Q: What does DFT (PBEsol) give for the ordered In0.4Al0.6As(11-20) surface (R3m) (4.1 Å slab)?
A: The average nearest-neighbor distance ⟨d_NN⟩ is 2.448 angstrom, the slab thickness d between the centres of the outermost atoms is 2.827 angstrom and the minimum interatomic distance is 2.401 angstrom.

Q: What does DFT (PBEsol) give for the (11-20) face of silver aluminum disulfide (AgAlS2) (P3m1) (12.2 Å slab)?
A: The ionization potential (IP) is 5.8 eV.

Task: estimate the DFT (PBEsol) result for ordered Mg0.4Hg0.4Zn0.2Te (Cm).
Answer: electron band mass 0.07 mₑ

When Mg0.5Zn0.5O (alloy, P63mc) is measured, the band gap is 4.5 eV (film).
Q: What does DFT-LDA give for the ordered Mg0.5Zn0.5O(110) surface (P4/mmm) (6.4 Å slab)?
A: The calculated smallest direct gap is 2.682 eV.

Task: estimate the DFT (PBEsol) result for Pd4Ni2Si3 (Amm2).
Answer: mean atomic volume 13 Å3/atom

Q: What does PBE+D3 give for V_Cl^0 (next to 6 K) in ordered Cs0.25K0.75Cl (Pm-3m) (32 atoms per supercell)?
A: The total spin magnetic moment of the cell is 0.998 Bohr magnetons and the largest single-site spin moment (m_max) is 0.008 Bohr magnetons.

Q: What does HSE03 give for In4AlGaP3As3 (Cm)?
A: The calculated bandgap energy is 0.7 eV.

Task: estimate the DFT (r2SCAN) result for ordered Na0.5Li0.5LaTi2O6 (I4/mmm) (remark: doubtful).
Answer: directionally averaged hole effective mass (harmonic mean) 1.229 mₑ